We ran r²SCAN-L on the Ca-Al-Nb-Ir compound CaAlNbIr2 in I-4m2 and found that its V/N is 19.4 A^3/atom.
We ran HSE on CaAlSi (calcium aluminum silicide) in P4/nmm (remark: doubtful: it includes the strain energy of another functional's geometry) and found that its ΔHf is -0.30 eV atom⁻¹.
When Mg2Cd3S4Te in R3m is calculated with HSE, the calculated band gap is 1.28 eV.
We ran r²SCAN+rVV10 on Mg3ZrTi2N6 (magnesium zirconium titanium nitride) in C2/m (remark: doubtful: it includes the strain energy of another functional's geometry) and found that its ΔHf is -1.66 eV atom⁻¹.
When Sc2CS in P6_3/mmc is calculated with mBEEF, the ΔHf is -1.49 eV atom⁻¹.
We ran r²SCAN on Zn4S3Se in Pmm2 and found that its lattice constant a is 3.859 Å, its length of lattice vector b is 7.722 Å, its lattice constant c is 5.454 Å, its mass density is 4.461 g/cm^3 and its average nearest-neighbour interatomic distance is 2.347 Å.
When K4InI4Br in Cm is calculated with HSE (remark: doubtful: it includes the strain energy of another functional's geometry), the energy of mixing ΔE_mix (reference states: K4InBr5 and K4InI5, both in space group I4/m) is 4.616 meV atom⁻¹.
When Hg6Se5Te in P3m1 (cell parameters taken from Cd6Se5Te) is calculated with GGA-PBEsol, the calculated band gap is 0.00 eV.
When CsCuC2 in P4/mmm (on the lattice of RbCuC2) is calculated with r²SCAN (remark: without LO-TO splitting), the highest Γ-point phonon frequency is 1991 cm⁻¹. As measured, unstrained CsCuC2 (P42/mmc) has a highest zone-centre phonon of 1945 cm⁻¹ (powder, Raman).
We ran PET-OMAD-S (machine-learned potential) on Sc2SnN3 in Immm and found that its bulk modulus B0 is 164 GPa.
When Fr3AtI2Br3Cl3 in Cm is calculated with PET-MAD-S 1.6 (machine-learned potential), the bulk modulus B0 is 16 GPa.
We ran mBEEF on RbKCaSnO4 in P2/m and found that its energy of mixing ΔE_mix (reference states: K2CaSnO4 and Rb2CaSnO4, both in space group P2/m) is -13.08 meV atom⁻¹.